First-principles data

Crystal	Space group	System	Method	Remark	Result	measured
Y₂Sc₂InN₅ (1 1 0) surface	#107	thickness t = 4.7 Å	DFT-PBEsol	-	electron affinity 2.6 eV	-
RuRh	C2	-	DFT-PBEsol	-	volume 13 Å³ per atom	-
InAl2P3	Imm2	-	hybrid DFT (HSE06)	-	calculated smallest direct gap 2.366 eV	-
MoSeTe	-	atomically thin sheet	DFT-PBEsol	-	calculated band gap 0.0 eV	-
Y₂Sc₅N₇	#166	substitutional O on the N site (site 1 of 4), 14.3% O-doped	DFT (r2SCAN)	-	calculated widest gap near the Fermi level 0.507 eV; calculated gap between filled and empty levels 0.000 eV	-
Ti3Co3Ge2Si	P3	-	DFT-PBEsol	-	lattice constant a 6.039 Å; lattice constant c 3.731 Å	-
PbBi	-	(010)-oriented film, thickness: approx. 13 Å, indexing: ordered cell, substitution: Sn for outermost Pb	PBE+D3(BJ)	-	density of states within about 0.2 eV of the Fermi level 0.521 states/eV per atom	-
AlInO3	P63/mmc	(10-10) surface, 11.3 Å film	DFT (r2SCAN)	-	electron affinity 3.8 eV	-
NaFeF3	Cmcm	(110) surface, 6.0 Å film	DFT-PBE	-	ionization energy 3.9 eV	-
CsKBr₂ (112̄0) surface	#166	thickness t = 5.0 Å	DFT-PBE	-	surface energy 0.1 J/m²	-
Ga₂Al₃P₄As (112̄0) surface	#160	thickness t = 3.9 Å	r2SCAN+rVV10	-	ionization energy 6.0 eV	-
fluorite-type Al₂Cu	#225	substitutional Au on the Cu site, substitution level 1/8	DFT-PBEsol	-	density of states within about 0.4 eV of the Fermi level 0.277 states/eV per atom	-
monoclinic HfO₂ (0 1 0) surface	#14	thickness t = 10.3 Å	DFT-PBEsol	-	surface energy 2.7 J/m²	-
GdY₅	#38	-	SevenNet-l3i5 (machine-learned potential)	without LO-TO splitting	highest zone-center phonon 109 cm⁻¹	-
TaWS₃Se	#156	-	rev-vdW-DF2	-	density of states within about 0.4 eV of the Fermi level 0.388 states/eV per atom	-
Al₂SbAs	#156	-	DFT-PBEsol	-	volume 26 Å³ per atom	-
Pt₄Pd	#12	-	PW91	-	density of states within about 0.2 eV of the Fermi level 1.824 states/eV per atom	-
TaWMo₄P₆	#25	neutral P vacancy (site 2 of 4), 24-site supercell, all Δμ = 0 relative to the elemental phases	SevenNet-0 (machine-learned potential)	-	formation energy 2.3 eV	-
Ga₄In₄AsP₃Sb₄	#156	-	DFT-PBE	-	calculated band gap 0.0 eV	-
Sn2S3Se	Pmn21	sheet, 1 layer	HSE06@PBE	doubtful	ionization energy 6.7 eV	-
TaNbCo₆	#38	-	DFT-PBE	-	volume 12 Å³ per atom	-
KLaTi₂O₆	#123	-	HSEsol	-	calculated widest gap near the Fermi level 3.209 eV; calculated gap between filled and empty levels 3.209 eV	-
PtPdSi₂ (1 0 0) surface	#31	thickness t = 7.1 Å	DFT-PBE	-	density of states within about 0.2 eV of the Fermi level 0.381 states/eV per atom	-
InGa₃Sb₄	#25	-	DFT-PBEsol	-	calculated band gap 0.0 eV	Ga0.75In0.25Sb (alloy, F-43m): band gap = 0.5 eV (polycrystal, 300 K, electrical and optical)
InGa₂As₃	#44	-	DFT (LDA)	doubtful: the gap is so narrow that the bands may be crossed or inverted	calculated smallest direct gap 0.072 eV	-
C49 HfSi2	Cmcm	neutral Si vacancy (next to 6 Hf and 2 Si), 30-atom cell, Hf-rich	optB88-vdW	doubtful: it includes the strain energy of another functional's geometry	formation energy -0.2 eV	-
pyrite-type PdSe₂	-	-	DFT-PBE	-	volume 21 Å³ per atom	PdSe2 (Pbca): volume = 21.20 Å³/atom (diffraction)
TiSi₃C₄	#156	-	DFT-PBE	-	calculated band gap 1.1 eV	-
PtAu	#187	-	PET-OMAD-S (machine-learned potential)	-	volume 16 Å³ per atom	-
SnSiGe₂	#44	-	PET-MAD-S 1.6 (machine-learned potential)	-	formation energy 0.1 eV per atom	-
BN	#187	atomically thin sheet, 1-layer slab	DFT (LDA)	-	formation energy -1.5 eV per atom	-
WMoN2	P-3m1	(10-10) surface, 7.3 Å film	DFT-PBEsol	-	surface energy 2.3 J/m²	-